Calculated properties

Formula & Symmetry & System & Theory & Remark & Cell volume per atom [A^3/atom] & experimental value \\
\hline
monoclinic ordered Ta₀.₂₅Nb₀.₇₅P & C2/m & - & GGA-PBE & - & 16.4 & - \\
trigonal ZrSSe & P3m1 & -1.2% uniaxial deformation along [11-20] & GFN1-xTB (tight binding) & doubtful: it relaxed to a cell whose proportions differ from the given one's by over 8% & 22.9 & - \\
hexagonal tantalum(IV) carbide (TaC) & P-62m & - & r²SCAN & - & 12.2 & TaC (Fm-3m): volume = 11.04 Å³/atom (diffraction) \\
orthorhombic ordered Hf₀.₂₅Zr₀.₅Ti₀.₂₅O₂ & Cmm2 & - & r²SCAN & - & 12.1 & - \\
hexagonal CuCaSi & P-62m & - & GGA-PBE & - & 18.7 & - \\
zinc blende boron nitride & - & - & SevenNet-l3i5 (machine-learned potential) & - & 5.9 & volume = 5.91 Å³/atom (diffraction) \\
La2PdCuSb4 & P-4m2 & +3% biaxial strain in the (001) plane & GGA-PBEsol & - & 25.1 & - \\
trigonal InAgAu₃ & P3m1 & ε_biax = +2% in the (0001) plane & PBE+D3 & - & 20.8 & - \\
tetragonal SnPbBa₂O₆ & P4/mmm & - & PET-OMAD-S (machine-learned potential) & - & 15.0 & - \\
cubic CdAgMg₂ & Fm-3m & external pressure of 8 GPa & revPBE+D3(BJ) & - & 16.5 & - \\
Ta & Im-3m & - & GGA-PBEsol & - & 17.7 & volume = 18.06 Å³/atom (diffraction) \\
NiCu4 & C2/m & -1% biaxial strain in the (100) plane & LDA & - & 10.6 & - \\